Calculated properties

lacunar spinel GaSe$_{8}$V$_{4}$ [F$\bar{4}$3m] was studied in hybrid DFT (HSE06), where its calculated smallest direct band-gap energy E$_{g}$,dir equals 0.93 eV. In experiments on it, the band gap is 0.17 eV (cubic lacunar spinel, single crystal, 300 K, infrared reflectivity).
Within vdW-DF2, N$_{3}$PZn$_{2}$ [Cmc2$_{1}$] is found to have a calculated smallest direct band-gap energy E$_{g}$,dir of 2.87 eV.
Within G0W0 from PBE, indium monoiodide [Cmcm] (on the r2SCAN+rVV10 structure) is found to have a calculated smallest direct band-gap energy E$_{g}$,dir of 1.92 eV.
Within r2SCAN+D3, M'-type yttrium orthotantalate is found to have a calculated smallest direct band-gap energy E$_{g}$,dir of 4.99 eV. Experiment gives YTaO4 (C2/c) an optical gap of 5.0 eV (single crystal, absorption edge from Tauc plots of polarized transmittance).
alpha-manganese(II) molybdate [C2/m] was studied in DFT (r2SCAN), where its calculated smallest direct band-gap energy E$_{g}$,dir equals 1.94 eV.
Within r2SCANh, BIn$_{2}$O$_{12}$P$_{3}$ [P6$_{3}$/m] is found to have a calculated smallest direct band-gap energy E$_{g}$,dir of 5.89 eV.
Within DFT (PBE), diiridium trisulfide [Pbcn] is found to have a calculated smallest direct band-gap energy E$_{g}$,dir of 0.79 eV.
Within r2SCAN+D4, α-caesium chloride is found to have a calculated smallest direct band-gap energy E$_{g}$,dir of 5.90 eV. When CsCl (Pm-3m) is measured, the band gap is 8.3 eV.